Computed values

Compound, Symmetry, System, Functional, Remark, Result, expt.
rhombohedral Sn2Cu3Ag3, "R-3m, rhombohedral", -, DFT-PBE, -, ΔHf 0.08 eV atom⁻¹, -
monoclinic SnSi2O6, "C2, monoclinic", "biaxial ε∥ = +1.5%, (001) plane", optB88-vdW, -, calculated band gap Eg 3.28 eV, -
rhombohedral CdCl2, "R-3m, rhombohedral", "biaxial ε∥ = +1%, (0001) plane", HSE06@PBE, -, calculated band gap Eg 4.64 eV, "unstrained CdCl2 (R-3m): band gap = 6.4 eV (single crystal, near-normal-incidence reflectance)"
InScNP, P3m1, -, PET-OMat-S (machine-learned potential), -, second-order elastic constant C44 22.69 GPa, -
tetragonal ordered Hf0.25Ti0.25Zr0.5O2, "P-42m, tetragonal", -, DFT (LDA), -, V/N 10.5 Å³/atom, -
CsAgF3 perovskite, I4/mcm, "+2.25% uniaxial strain along [110], other dimensions held", PET-MAD-S 1.6 (machine-learned potential), doubtful, ΔE vs. the undeformed cell 1.225 meV per atom; σ_uniaxial (tensile > 0) 0.905 GPa, -
hexagonal MoN, "P-62m, hexagonal", -, DFT-PBE, -, average DOS within approximately ±0.2 eV of the Fermi level 0.814 states/eV per atom, -
trigonal AlIn2As2Sb, "P3m1, trigonal", -, DFT-PBEsol, -, ΔHf -0.17 eV atom⁻¹, -
NaCl-type CuCl, -, -, GFN1-xTB (tight binding), -, V/N 16.7 Å³/atom, CuCl (P63mc): volume = 21.25 Å³/atom (diffraction)
MoReTe4, P-6m2, -, optB88-vdW, -, average DOS within approximately ±0.2 eV of the Fermi level 0.648 states/eV per atom, -
trigonal ScRhLi2O4, "P-3m1, trigonal", -, DFT-PBE, -, calculated minimum direct band gap 1.383 eV, -
oldhamite (CaS), -, -, HSE06@PBE, -, calculated minimum direct band gap 4.474 eV, "smallest direct gap = 5.34 eV (NaCl structure, 2 K, at X)"
Ta2CSi, R-3m, -, PET-OMat-S (machine-learned potential), -, lowest optical-branch frequency at the BZ center (negative for an imaginary mode) 119.8 cm⁻¹, -
cubic Pt2Ca, "Fd-3m, cubic", in the CaAl2 lattice, DFT (LDA), -, average DOS within approximately ±0.2 eV of the Fermi level 0.738 states/eV per atom, -
Sc3Y2N5, I4/mmm, -, DFT-PBEsol, -, V/N 12.5 Å³/atom, -
monoclinic Fe3Rb4O6, "C2/m, monoclinic", -, DFT (r2SCAN), -, net magnetic moment μ 0.00 μB/atom, -
tetragonal ordered CdS0.4Se0.2Te0.4, "I-4m2, tetragonal", uniaxial strain ∥ [001]: +2.4%, DFT-PBE, -, ΔE vs. the undeformed cell 1.312 meV per atom; σ_uniaxial (tensile > 0) 0.596 GPa, -
tetragonal SnZrSr2O6, "I4/m, tetragonal", in the Sr2TiSnO6 lattice, DFT-PBEsol, -, mean nearest-neighbour distance 2.111 Å; average nearest-neighbor distance at the 6-coordinate Zr site 2.032 Å, -
tetragonal Ga3Ge2, "P4/mbm, tetragonal", -, DFT (r2SCAN), -, average DOS within approximately ±0.2 eV of the Fermi level 0.446 states/eV per atom, -
tetragonal WGeSi, "I4mm, tetragonal", "biaxial ε∥ = +0.75%, (001) plane", SevenNet-l3i5 (machine-learned potential), -, V/N 14.7 Å³/atom, -
orthorhombic TaLiO3, "Cmcm, orthorhombic", -, DFT-PBE, -, calculated minimum direct band gap 3.725 eV, TaLiO3 (R3c): smallest direct gap = 4.9 eV (298 K)
tetragonal TaAlCa2O6, "I4/m, tetragonal", pressurized to 12 GPa, DFT (LDA), -, relative change in volume ΔV/V0 -5.268 %, -
wurtzite InAs, -, +1% biaxial (0001) strain at constant perpendicular cell length, GFN1-xTB (tight binding), without LO-TO splitting, maximum zone-center phonon frequency (no LO-TO splitting) 225 cm⁻¹, "InAs (P63mc): highest zone-centre phonon = 217.2 cm⁻¹ (nanostructure, 78 K, Raman scattering)"
trigonal GeScGa3Te7, "P3m1, trigonal", -, r2SCAN+rVV10, -, V/N 27.7 Å³/atom, -
Cs2HfCl6, Fm-3m, -, DFT (r2SCAN), -, V/N 31.6 Å³/atom, -
rhombohedral Sn4Ir3Fe, "R3, rhombohedral", +2.4% biaxial (0001) strain at constant perpendicular cell length, RPBE, not the ground state, N(EF) 0.668 states/eV per atom; electron spin polarization in an energy window around EF -55.13 %; largest local spin magnetic moment μ_spin 2.113 Bohr magnetons, -
orthorhombic ordered K0.5Na0.5Ta0.5Nb0.5O3, "Pmmm, orthorhombic", "biaxial ε∥ = -1.6%, (100) plane", MACE-MPA-0 (machine-learned potential), -, ΔE vs. the undeformed cell 9.201 meV per atom; avg. in-plane stress (+ = tension) -7.377 GPa, -
trigonal AlYN2, "P3m1, trigonal", "biaxial ε∥ = -1.6%, (0001) plane", DFT-PBEsol, -, conduction-band effective mass 0.31 m_0, -
hexagonal NiSi, "P63/mmc, hexagonal", starting model isostructural with NiAs, MACE-MPA-0 (machine-learned potential), -, V/N 12.7 Å³/atom, NiSi (Pnma): volume = 12.15 Å³/atom (diffraction)
trigonal ordered BiTe0.5Se0.5, "P3m1, trigonal", uniaxial strain ∥ [1-100]: -3%, PBE+D3(BJ), -, lattice constant a 4.237 Å; c lattice constant 23.44 Å; theoretical density 8.378 g/cm³; mean nearest-neighbour distance 2.998 Å; shortest Bi nearest-neighbour distance 2.874 Å; longest Bi bond length in the first coordination shell 3.373 Å, -
ZrWSe3Te, P3m1, -, PBE+D3(BJ), doubtful, "bare c-axis plasma frequency ωp,c 0.140 eV; (ρλ)_c 8380 10⁻¹⁶ Ω m²", -
orthorhombic Nb2O5, "Cmmm, orthorhombic", "uniaxial [001] strain of +2%, laterally clamped", DFT (r2SCAN), -, calculated band gap Eg 1.89 eV, unstrained Nb2O5 (U3O8 type): band gap = 3.3 eV